Compound, Symmetry, System, Theory, Remark, Largest spin moment on one atom [μB], experimental value
Cu2GeO4, "C2/c, monoclinic", -, r2SCAN+rVV10, -, 0.691, "Cu2GeO4 (I41/amd): ordered moment 0.89 μB (for Cu, 2 K, neutron powder diffraction)"
KNiRhCl6, P312, -, DFT (r2SCAN), -, 1.586, -
delafossite silver aluminate, "R-3m, rhombohedral", "Ta atom occupying an Ag lattice site, 1 in 7", PBEsol+SOC, "doubtful: differences from other cells or methods may come from unequal k-meshes, smearings or other settings", 0.953, -
Cu2ZnSnO4, Pmm2, "Ga substituting for Zn, 1 in 4", rVV10, -, 0.528, -